Simulation summary

## Mo6CuTe6 (C2/m, No. 12)
r2SCAN+rVV10 results
volume: 24 Å³/atom

## Mn2PtSe6 (C2/m)
r2SCAN+rVV10 results
volume: 22 Å³/atom

## Al5La4Sr (P4/mmm, No. 123)
r2SCAN results
volume: 28 Å³/atom

## NpICl3 (P21/m, No. 11)
r2SCAN+rVV10 results
volume: 33 Å³/atom

## NaPb2AcSe4 (I4/mmm)
r2SCAN+rVV10 results
volume: 29 Å³/atom

## Y2PdAg (P4/mmm)
r2SCAN results
volume: 23 Å³/atom

## Al4PtRh2Ni (R-3m, No. 166)
r2SCAN results
volume: 13 Å³/atom

## LaMgIn (Imma)
r2SCAN results
volume: 27 Å³/atom

## TaBa2OS3 (Immm, No. 71)
r2SCAN results
volume: 23 Å³/atom

## Au12Pd3Mg (P4/mmm, No. 123)
r2SCAN results
volume: 17 Å³/atom

## Pd3Ca2As (R-3m, No. 166)
r2SCAN results
volume: 19 Å³/atom

## MgLa2Sb4 (P-4m2, No. 115)
r2SCAN+rVV10 results
volume: 31 Å³/atom

## Mn6O7F5 (C2, No. 5)
r2SCAN+U results
volume: 11 Å³/atom

## MgSc2Y (P4mm, No. 99)
r2SCAN results
volume: 26 Å³/atom

## Sn2NaK3O6 (C2/m, No. 12)
r2SCAN results
volume: 14 Å³/atom

## Zn2Ca2Si3 (Cmcm, No. 63)
r2SCAN results
volume: 19 Å³/atom

## C5H7NO5S (P21/c)
r2SCAN+rVV10 results
volume: 9 Å³/atom
measured: volume = 10.00 Å³/atom (293 K, diffraction)

## SnMoHf (I4mm, No. 107)
r2SCAN results
volume: 19 Å³/atom

## Pt9Ti2Sc (P4/mmm, No. 123)
r2SCAN results
volume: 15 Å³/atom

## Zn8Pt2Mn (Immm, No. 71)
r2SCAN results
volume: 15 Å³/atom

## RhRb4SCl12 (P4/mmm, No. 123)
r2SCAN+rVV10 results
volume: 26 Å³/atom

## PdNi3 (I4/mmm, No. 139)
r2SCAN results
volume: 12 Å³/atom

## Sn13Rh4Sm3 (Pm-3n, No. 223)
r2SCAN results
volume: 23 Å³/atom
measured: volume = 22.51 Å³/atom (diffraction)

## Pu3CeRb3S8 (R-3m, No. 166)
r2SCAN+rVV10 results
volume: 30 Å³/atom